α-gallium oxide, at p = 15 GPa by DFT (LDA) → volume per atom 9 Å^3/atom [observed: Ga2O3 (C2/m) at ambient pressure: volume 10.44 Å³/atom (273 K, diffraction)]
tin tetrachloride (P2/c, monoclinic) by PBE+D3(BJ) → volume per atom 27 Å^3/atom
lanthanum iron phosphide (LaFe4P12) (Im-3, cubic), biaxially strained by +0.75% in the (001) plane by DFT (LDA) → volume per atom 14 Å^3/atom [observed: unstrained LaFe4P12 (Im-3): volume 14.13 Å³/atom (diffraction)]
lithium iron fluoride (LiFeF3) (P213, cubic) by MACE-MPA-0 (machine-learned potential) → volume per atom 11 Å^3/atom
GaB7N8 (Imm2, orthorhombic), at p = 0.5 GPa by PET-OMAD-S+D3(BJ) (machine-learned potential) → volume per atom 10 Å^3/atom
sphalerite-type cadmium telluride, uniaxial [111] strain of -4.5% by DFT (LDA) → volume per atom 33 Å^3/atom [observed: unstrained CdTe (F-43m): volume 34.01 Å³/atom (diffraction)]
PbS (P63mc) by DFT (LDA) → volume per atom 25 Å^3/atom [observed: PbS (Fm-3m): volume 25.86 Å³/atom (120 K, diffraction)]
Tl4PtNiH4 (P4/mmm) by MACE-MPA-0 (machine-learned potential) → volume per atom 18 Å^3/atom
rubidium gold selenide (RbAuSe) (Cmcm, orthorhombic), biaxially strained by +3% in the (001) plane by DFT (LDA) → volume per atom 30 Å^3/atom [observed: unstrained RbAuSe (Cmcm): volume 31.76 Å³/atom (diffraction)]
ordered CdS0.25Se0.75 (Cm, monoclinic) by MACE-MPA-0 (machine-learned potential) → volume per atom 29 Å^3/atom
L12 Co3Ti (Pm-3m, cubic), at p = 8 GPa by SevenNet-0 (machine-learned potential) → volume per atom 11 Å^3/atom [observed: Co3Ti (Pm-3m) at ambient pressure: volume 11.80 Å³/atom (diffraction)]
HfZr3O8 (P-4m2), +1% uniaxial strain along [110] by DFT (PBEsol) → volume per atom 11 Å^3/atom
fcc molybdenum by DFT (PBE) → volume per atom 16 Å^3/atom [observed: Mo (Im-3m): volume 15.58 Å³/atom (diffraction)]
InTi2N MAX phase, uniaxial [11-20] strain of -2.25% by DFT (PBEsol) → volume per atom 14 Å^3/atom
AgPO3 (R3m) by DFT (PBE) → volume per atom 16 Å^3/atom [observed: AgPO3 (P21/c): volume 13.24 Å³/atom (293 K, diffraction)]
barium orthostannate (I4/mmm, tetragonal) by rigid-ion Morse (force field) → volume per atom 16 Å^3/atom [observed: volume 16.17 Å³/atom (diffraction)]
KTiS2 (R-3m) by DFT (PBE) → volume per atom 21 Å^3/atom
Nb2CAs (Pmc21, orthorhombic), at p = 4.5 GPa by DFT (r2SCAN) → volume per atom 16 Å^3/atom
SiTi (Fm-3m, cubic), biaxially strained by -0.5% in the (001) plane by DFT (r2SCAN) → volume per atom 16 Å^3/atom
PbCdTe2 (I4/mcm), at 1.5 GPa by DFT (PBE) → volume per atom 30 Å^3/atom
ordered Hg0.5Zn0.5S (P3m1, trigonal) by DFT (LDA) → volume per atom 22 Å^3/atom
intermetallic Pt3Cd4 (C2/m, monoclinic) by DFT (r2SCAN) → volume per atom 20 Å^3/atom
niobium tungsten molybdenum selenide (NbW2MoSe8) (Imm2, orthorhombic), at p = 1.5 GPa by DFT (LDA) → volume per atom 19 Å^3/atom
HfMoN2 (P-3m1), -0.8% biaxial strain in the (11-20) plane by SevenNet-l3i5 (machine-learned potential) → volume per atom 11 Å^3/atom
diiron boride (I4/mcm, tetragonal) by DFT (PBEsol) → volume per atom 9 Å^3/atom [observed: volume 9.24 Å³/atom (diffraction)]
Na2CaH2Cl2 (P4/mmm) by SevenNet-l3i5+D3(BJ) (machine-learned potential) → volume per atom 23 Å^3/atom
Ge2Si3O10 (C2) by MACE-MPA-0 (machine-learned potential) → volume per atom 23 Å^3/atom
NbRuCN (P-6m2, hexagonal) by PET-OMAD-S (machine-learned potential) → volume per atom 12 Å^3/atom
K5NaTe3 (P-62m) by PET-MAD-S 1.6+D3(BJ) (machine-learned potential) → volume per atom 41 Å^3/atom
Si4CSn3 (Pm, monoclinic), uniaxial [100] strain of +0.8% by DFT (PBEsol) → volume per atom 22 Å^3/atom
tantalum silicide (TaSi) (Fm-3m, cubic) by CHGNet 0.3.0 (machine-learned potential) → volume per atom 16 Å^3/atom
yttrium cobalt germanide (YCo2Ge2) (I4/mmm, tetragonal) by DFT (LDA) → volume per atom 15 Å^3/atom